Task: estimate the DFT (r2SCAN) result for Sr2RhO5 [P21/c].
Answer: site magnetic moment (max.) 1.16 μ_B, magnetic polarization J 0.00 T and E(lowest non-FM order) − E(FM) -6 meV per magnetic atom

Q: What does r2SCAN+U+rVV10 give for BiFe3O6 [Pc]?
A: The site magnetic moment (max.) is 3.92 μ_B, the magnetic polarization J is 0.00 T and the E(lowest non-FM order) − E(FM) is -225 meV per magnetic atom.

Q: What does r2SCAN+U give for Ni3FeGaTcO8 [R3m]?
A: The site magnetic moment (max.) is 3.67 μ_B, the magnetic polarization J is 0.32 T and the E(lowest non-FM order) − E(FM) is -120.7 meV per magnetic atom.

Q: What does r2SCAN+U+rVV10 give for zinc-blende cobalt(II) oxide [F-43m]?
A: The site magnetic moment (max.) is 2.43 μ_B, the magnetic polarization J is 0.00 T and the E(lowest non-FM order) − E(FM) is -95.2 meV per magnetic atom.
In the lab, CoO (NaCl type) shows an ordered moment of 3.8 μB (for Co, low temperature, type 2 structure, moment 11.5 deg from [001], neutron diffraction).

Task: estimate the DFT (r2SCAN) result for Nb3V2Mn7 [R3m].
Answer: site magnetic moment (max.) 2.43 μ_B, magnetic polarization J 0.00 T and Fermi-level spin polarization magnitude 0.00 %

Q: What does DFT (r2SCAN) give for LaCrMoN4 [Pnma]?
A: The site magnetic moment (max.) is 2.45 μ_B, the magnetic polarization J is 0.00 T and the E(lowest non-FM order) − E(FM) is -3.4 meV per magnetic atom.

Task: estimate the DFT (r2SCAN) result for Na4RuO4 [I4/m] (remark: the magnetic order is undecided).
Answer: site magnetic moment (max.) 0.99 μ_B, magnetic polarization J 0.20 T and E(lowest non-FM order) − E(FM) 0.0 meV per magnetic atom

Q: What does DFT (r2SCAN) give for GdTi4Fe5 [P4/mmm]?
A: The site magnetic moment (max.) is 7.44 μ_B, the magnetic polarization J is 0.19 T and the Fermi-level spin polarization magnitude is 41 %.

Task: estimate the r2SCAN+U result for V8Si3O16 [P-4m2].
Answer: site magnetic moment (max.) 1.72 μ_B and magnetic polarization J 0.00 T

Q: What does DFT (r2SCAN) give for Ta2Co9Si [P-3m1] (remark: the magnetic order is undecided)?
A: The site magnetic moment (max.) is 1.51 μ_B, the magnetic polarization J is 0.61 T, the Fermi-level spin polarization magnitude is 66 % and the E(lowest non-FM order) − E(FM) is 3 meV per magnetic atom.

Task: estimate the DFT (r2SCAN) result for ThCr2Si2 [I4/mmm].
Answer: site magnetic moment (max.) 3.01 μ_B, magnetic polarization J 0.00 T, Fermi-level spin polarization magnitude 0.00 % and E(lowest non-FM order) − E(FM) -333 meV per magnetic atom
When it is measured, the ordered moment is 1.2 μB (for Cr, give or take 0.15, at 1.5 K, by neutron diffraction, on a powder).

Q: What does r2SCAN+U give for Y3MnO6 [P21/c]?
A: The site magnetic moment (max.) is 3.22 μ_B, the magnetic polarization J is 0.00 T and the E(lowest non-FM order) − E(FM) is -7 meV per magnetic atom.

Task: estimate the DFT (r2SCAN) result for Ba6Hf3TaMoTcO18 [P4mm].
Answer: site magnetic moment (max.) 1.47 μ_B and magnetic polarization J 0.00 T

Task: estimate the r2SCAN+rVV10 result for MnSc2HfSe6 [P31c].
Answer: site magnetic moment (max.) 4.33 μ_B, magnetic polarization J 0.00 T and E(lowest non-FM order) − E(FM) -17 meV per magnetic atom

Task: estimate the r2SCAN+U+rVV10 result for Bi2Ni2O5 [C2/m].
Answer: site magnetic moment (max.) 1.68 μ_B, magnetic polarization J 0.00 T and E(lowest non-FM order) − E(FM) -0.7 meV per magnetic atom

Task: estimate the DFT (r2SCAN) result for LiGd4H3Cl8 [Pm] (remark: the magnetic order is undecided).
Answer: site magnetic moment (max.) 6.88 μ_B, magnetic polarization J 0.00 T and E(lowest non-FM order) − E(FM) -19 meV per magnetic atom

Task: estimate the DFT (r2SCAN) result for Mn3Ir13 [R-3m].
Answer: site magnetic moment (max.) 3.52 μ_B, magnetic polarization J 0.00 T, Fermi-level spin polarization magnitude 0.00 % and E(lowest non-FM order) − E(FM) -187 meV per magnetic atom

Q: What does DFT (r2SCAN) give for Y6Fe3Ni [Cm]?
A: The site magnetic moment (max.) is 2.51 μ_B, the magnetic polarization J is 0.00 T, the Fermi-level spin polarization magnitude is 0.00 % and the E(lowest non-FM order) − E(FM) is -15 meV per magnetic atom.

Task: estimate the hybrid DFT (HSE06) result for Al2VO4 [P4122].
Answer: site magnetic moment (max.) 2.12 μ_B, magnetic polarization J 0.00 T and E(lowest non-FM order) − E(FM) -247 meV per magnetic atom

Q: What does DFT (r2SCAN) give for Mg7Cd2Fe21O39N [Cm]?
A: The site magnetic moment (max.) is 3.92 μ_B, the magnetic polarization J is 1.15 T and the E(lowest non-FM order) − E(FM) is -161.8 meV per magnetic atom.

Q: What does DFT (r2SCAN) give for RuO3 [R-3c] (remark: the magnetic order is undecided)?
A: The site magnetic moment (max.) is 0.58 μ_B, the magnetic polarization J is 0.00 T, the Fermi-level spin polarization magnitude is 0.00 % and the E(lowest non-FM order) − E(FM) is -1 meV per magnetic atom.

Q: What does DFT (r2SCAN) give for Sr3La3CoPd5As6 [P31m] (remark: the magnetic order is undecided)?
A: The site magnetic moment (max.) is 1.77 μ_B, the magnetic polarization J is 0.05 T, the Fermi-level spin polarization magnitude is 15 % and the E(lowest non-FM order) − E(FM) is 0.0 meV per magnetic atom.

Task: estimate the DFT (r2SCAN) result for Mn2Co5Sn [Cmmm].
Answer: site magnetic moment (max.) 3.45 μ_B, magnetic polarization J 1.74 T, Fermi-level spin polarization magnitude 81 % and E(lowest non-FM order) − E(FM) 152 meV per magnetic atom

Q: What does DFT (r2SCAN) give for SrMnN2 [P4/nmm]?
A: The site magnetic moment (max.) is 2.26 μ_B, the magnetic polarization J is 0.00 T, the Fermi-level spin polarization magnitude is 0.00 % and the E(lowest non-FM order) − E(FM) is -46.2 meV per magnetic atom.

Q: What does r2SCAN+rVV10 give for V2MoS6 [R-3m] (remark: the magnetic order is undecided)?
A: The site magnetic moment (max.) is 1.02 μ_B, the magnetic polarization J is 0.14 T, the Fermi-level spin polarization magnitude is 23 % and the E(lowest non-FM order) − E(FM) is 0.0 meV per magnetic atom.

Q: What does DFT (r2SCAN) give for CrNb5O6 [P4/mmm]?
A: The site magnetic moment (max.) is 2.21 μ_B, the magnetic polarization J is 0.00 T, the Fermi-level spin polarization magnitude is 0.00 % and the E(lowest non-FM order) − E(FM) is -7.1 meV per magnetic atom.

Q: What does DFT (r2SCAN) give for Y3TiPd4Sb4 [P-43m] (remark: the magnetic order is undecided)?
A: The site magnetic moment (max.) is 0.77 μ_B, the magnetic polarization J is 0.00 T, the Fermi-level spin polarization magnitude is 0.00 % and the E(lowest non-FM order) − E(FM) is -3 meV per magnetic atom.

Task: estimate the DFT (r2SCAN) result for TiCu3Au2 [P4/mmm] (remark: the magnetic order is undecided).
Answer: site magnetic moment (max.) 0.76 μ_B, magnetic polarization J 0.00 T, Fermi-level spin polarization magnitude 0.00 % and E(lowest non-FM order) − E(FM) -2 meV per magnetic atom

Q: What does DFT (PBEsol) give for CoPd3S4 [P42/m]?
A: The site magnetic moment (max.) is 0.87 μ_B, the magnetic polarization J is 0.09 T, the Fermi-level spin polarization magnitude is 89 % and the E(lowest non-FM order) − E(FM) is 17 meV per magnetic atom.

Q: What does DFT (r2SCAN) give for LiGdHfO4 [Pnma] (remark: the magnetic order is undecided)?
A: The site magnetic moment (max.) is 6.85 μ_B, the magnetic polarization J is 0.00 T and the E(lowest non-FM order) − E(FM) is 0.0 meV per magnetic atom.

Task: estimate the r2SCAN+U result for Y2AgNiO5 [C2/m].
Answer: site magnetic moment (max.) 0.88 μ_B, magnetic polarization J 0.00 T and E(lowest non-FM order) − E(FM) -88 meV per magnetic atom

Q: What does DFT (r2SCAN) give for KBa3CrTiRu2O12 [Cmme] (remark: the magnetic order is undecided)?
A: The site magnetic moment (max.) is 2.15 μ_B, the magnetic polarization J is 0.14 T and the E(lowest non-FM order) − E(FM) is -243 meV per magnetic atom.